A fluorine dopant on an oxygen site (next to 1 Ti) in tetragonal PbTiO3 (sublattice concentration 1/18) was studied in GGA-PBEsol, where its lattice parameter along the a axis equals 3.912 Å, its lattice parameter c equals 4.065 Å, its average nearest-neighbor distance at the doped site equals 2.032 Å and its relative variation of the volume per atom equals -1.635 %. Within GGA-PBE, a selenium dopant on a chlorine site (site 1 of 2) in orthorhombic Na4Cl3Br (space group Immm) (16.7% Se-doped, under -0.75% (100) epitaxial strain) is found to have a lattice parameter along the a axis of 5.736 Å, a b-axis length of 5.900 Å, a lattice parameter c of 11.45 Å, an average of the 6 shortest interatomic distances from the doping site of 2.954 Å and a relative variation of the volume per atom of 1.637 %. Within r2SCAN meta-GGA, La substituting for Zr in HfZrO4 (space group Cmmm) (1 in 4) is found to have a lattice parameter along the a axis of 6.880 Å, a b-axis length of 6.943 Å, a lattice parameter c of 3.315 Å, an average of the 6 shortest interatomic distances from the doping site of 2.336 Å and a relative variation of the volume per atom of 4.408 %. Within GGA-PBEsol, Li substituting for Ag (site 4 of 4) in Ag9In2Sn (space group P2/m) (1 in 18) is found to have a lattice parameter along the a axis of 5.942 Å, a b-axis length of 4.030 Å, a lattice parameter c of 9.398 Å, an average of the 12 shortest interatomic distances from the doping site of 2.919 Å and a relative variation of the volume per atom of -0.434 %. Within GGA-PBE, hexagonal Tl3Cl2I (space group P-6m2) is found to have a lattice parameter along the a axis of 4.595 Å and a lattice parameter c of 12.40 Å. Sr2HfSnO6 (space group C2/m) was studied in r2SCAN meta-GGA, where its lattice parameter along the a axis equals 9.942 Å, its b-axis length equals 5.755 Å, its lattice parameter c equals 5.780 Å and its conventional unit-cell parameter β equals 125.5 °. Within GGA-PBEsol, a zinc dopant on a palladium site in tetragonal IrPdGe (space group P4/nmm) (sublattice concentration 1/8) is found to have a lattice parameter along the a axis of 3.895 Å, a lattice parameter c of 6.112 Å, an average nearest-neighbor distance at the doped site of 2.419 Å and a relative variation of the volume per atom of 0.628 %. Within GGA-PBE, beta-GaN is found to have a lattice parameter along the a axis of 4.549 Å, a mass density of 5.907 g/cm3, an average nearest-neighbor distance of 1.970 Å and an average distance from N to its 4 nearest neighbors of 1.970 Å. Experiment gives it a = 4.49 Å and a density of 6.08 g/cm³ (zincblende).